In the lab, RbLaS2 (R-3m) shows a band gap of 3.84 eV (doped, band edge in photoluminescence excitation).
Q: What does PBE+D4 give for neutral V_{S} in RbLaS2 (R-3m, no. 166) (under -2% of biaxial strain in the (0001) plane, 28-atom cell) (remark: doubtful: the moment doesn't fit the electron count, so bands are partly filled on this k-mesh)?
A: The calculated maximum bandgap in the neighbourhood of the Fermi energy is 1.890 eV and the calculated gap between the highest occupied and lowest unoccupied levels is 0.000 eV.

Task: estimate the r²SCAN+D4 result for AlCl3 (C2/m, no. 12) (under -1.5% of biaxial strain in the (001) plane).
Answer: calculated maximum bandgap in the neighbourhood of the Fermi energy 5.816 eV and calculated gap between the highest occupied and lowest unoccupied levels 5.816 eV

Q: What does DFT-PBE give for a neutral O vacancy (next to 1 Li, 1 Nb and 1 Ta) in Li2TaNbO6 (Amm2) (30-atom cell)?
A: The calculated maximum bandgap in the neighbourhood of the Fermi energy is 2.370 eV and the calculated gap between the highest occupied and lowest unoccupied levels is 0.989 eV.

Q: What does PBE+D4 give for neutral V_{Ga} (site 2 of 3) in InGa3Te2S2 (P3m1, no. 156) (32-atom cell)?
A: The calculated maximum bandgap in the neighbourhood of the Fermi energy is 0.405 eV and the calculated gap between the highest occupied and lowest unoccupied levels is 0.000 eV.

Q: What does DFT-HSE06 give for neutral Ge_{Sb} (next to 6 Te) in a sheet of GeSb2Se2Te2 (28-atom cell)?
A: The calculated maximum bandgap in the neighbourhood of the Fermi energy is 0.794 eV, the calculated gap between the highest occupied and lowest unoccupied levels is 0.000 eV, the net spin magnetisation per cell is 1 μ_B and the largest local magnetic moment (spin contribution) is 0.140 μ_B.

Experiment gives Al0.2In0.8P (P63mc) a band gap of 1.8 eV (nanostructure, 300 K, broad cathodoluminescence peak assigned to the shell).
Task: estimate the BLYP result for In4AlP5 (Cm).
Answer: calculated maximum bandgap in the neighbourhood of the Fermi energy 0.873 eV and calculated gap between the highest occupied and lowest unoccupied levels 0.873 eV

Q: What does PBEsol+U give for CdHgZn2S4 (R3m, no. 160)?
A: The calculated maximum bandgap in the neighbourhood of the Fermi energy is 0.668 eV and the calculated gap between the highest occupied and lowest unoccupied levels is 0.668 eV.

Q: What does PBE+D3(BJ) give for neutral Ba_{i} in Ba3P4 (Cc, no. 9) (28-atom cell)?
A: The calculated maximum bandgap in the neighbourhood of the Fermi energy is 0.302 eV and the calculated gap between the highest occupied and lowest unoccupied levels is 0.302 eV.